DFT results

According to r²SCANh, CaMn₂Sb₂ in P4₂mc has a formation energy from the elements of -0.67 eV/atom.
According to r2SCAN, Fe₄O₁₁Sr₄ in Pmmm has a formation energy from the elements of -2.31 eV/atom.
At the r²SCAN+rVV10 level, CdLi₂P₂Zn in P3m1 shows a total magnetic moment per atom of 0.00 Bohr magnetons per atom.
According to r2SCAN, Sr2GdInTe4 in I4/mmm has a formation energy from the elements of -1.54 eV/atom.
According to r²SCAN+U, CrF₆Lu in Imma has a site magnetic moment (max.) of 2.41 Bohr magnetons, a magnetization of 0.00 T and an energy change from FM to the most stable non-FM ordering of -5 meV per magnetic atom.
According to r2SCAN, BNaO₄Si in I4̄ (no spin) has a calculated band gap of 6.65 eV.
According to DD-r²SCANH with spin-orbit coupling, AsCl₆Cs₂Tl in Fm3̄m has a calculated band gap of 1.92 eV.
According to r²SCAN+rVV10, Rb3TaS4 in Pnma has a mass density of 3.73 g cm⁻³, an energy relative to competing phases of -209 meV atom⁻¹ and an atomisation energy per atom of 4.39 eV/atom.
At the r²SCAN+rVV10 level, SnCl2 in Pm shows a mass density of 4.04 g cm⁻³ and an atomisation energy per atom of 3.23 eV/atom. As measured, SnCl2 (Pnma) has a cohesive energy of 870.6 kJ/mol (atomisation enthalpy at 298 K). As measured, SnCl2 (phase not stated) has a density of 3.95 g/cm³ (orthorhombic).
According to r²SCAN+rVV10, AsCl₃Na₂Sr₂ in R3̄m has a mass density of 3.14 g cm⁻³, an energy relative to competing phases of 45 meV atom⁻¹ and an atomisation energy per atom of 3.68 eV/atom.
At the r2SCAN level, germanium in P6̄m2 (no spin) shows a volume per atom of 23.0 Å³ per atom. When Ge (Fd-3m) is measured, the volume is 22.64 Å³/atom (298 K, diffraction).
According to r2SCAN, IrOsTa in P6₃/mmc has a formation energy from the elements of -0.42 eV/atom.
At the r²SCAN+rVV10 level, potassium hexafluorotantalate in P4₂/mcm shows a volume per atom of 16.2 Å³ per atom.
At the r2SCAN level, As₂HgLi₄ in P6₃/mmc shows a mass density of 4.30 g cm⁻³, an energy relative to competing phases of 3 meV atom⁻¹ and an atomisation energy per atom of 2.42 eV/atom.
According to r²SCAN+U, F₆Fe₂Li in P312 has a formation energy from the elements of -2.67 eV/atom.
According to r2SCAN, YPt2Ge2 in P4/nmm has a mass density of 11.25 g cm⁻³, an energy relative to competing phases of 16 meV atom⁻¹, an atomisation energy per atom of 5.58 eV/atom and a DOS(EF) of 0.50 per eV per atom.
At the PBE level, L12 Al₃Ho shows a shear modulus G of 62.4 GPa and a Young's modulus (Y) of 148 GPa.
According to HSE06, BaCuInS₂Se in Cmcm has a calculated band gap of 1.13 eV.
According to r2SCAN, As₂Mn₂NaTl in P4/nmm has a total magnetic moment per atom of 0.00 Bohr magnetons per atom.
According to r²SCANh, Ag₃NaS₄Ti in P4̄3m has a total magnetic moment per atom of 0.00 Bohr magnetons per atom.
According to r2SCAN, Cl₆Cu₂Pd in P3̄1m has a mass density of 4.27 g cm⁻³, an energy relative to competing phases of 87 meV atom⁻¹, an atomisation energy per atom of 2.82 eV/atom and a DOS(EF) of 0.28 per eV per atom.
According to r2SCAN, Hf3Mo2N3 in I4/mmm (no spin) has a formation energy from the elements of -1.48 eV/atom.
At the r2SCAN level, Co₂MnSi₂Tm in Pmn2₁ (remark: 4f moments left out) shows a site magnetic moment (max.) of 3.49 Bohr magnetons, a magnetization of 0.57 T, a spin polarization ratio at the Fermi energy (absolute value) of 24 % and an energy change from FM to the most stable non-FM ordering of 15 meV per magnetic atom.
According to PBE, AlMgS₄Sc in I4̄ has a calculated band gap of 2.41 eV.
At the HSE06 level, CsLiCl2 in P4/nmm shows a calculated band gap of 6.36 eV.
According to r²SCAN+rVV10, F₂IK₂ in I4/mmm has a volume per atom of 23.4 Å³ per atom.
According to PBEsol+DMFT at 600 K, RbMnS2 in C2/c (kelvin: 600) has a proportion of states on the magnetic ions at that gap's poorer edge of 0.0 %.
At the r²SCAN+rVV10 level, Mn₃NaO₆ in Cmcm shows a calculated Eg (direct) of 0.74 eV.
At the r²SCAN+U with independent particles and HSE06's gap, at 589 nm level, F₆HfMn in Pmn2₁ (gap: HSE06, wavelength: 589, thickness: 500) shows a real part of the complex refractive index at 589 nm of 1.62 and a Δn at 589 nm of 0.054.
According to r2SCAN, CaMo₂O₆Th in Pmn2₁ has a volume per atom of 12.6 Å³ per atom.
At the r2SCAN level, Li₂O₇Tc₂Th in I4/mmm shows a site magnetic moment (max.) of 1.42 Bohr magnetons, a magnetization of 0.00 T and an energy change from FM to the most stable non-FM ordering of -90 meV per magnetic atom.
At the PBE0 level, K₂Mg(CO₃)(HCO₃)₂·H₂O in P1 shows a calculated band gap of 6.65 eV.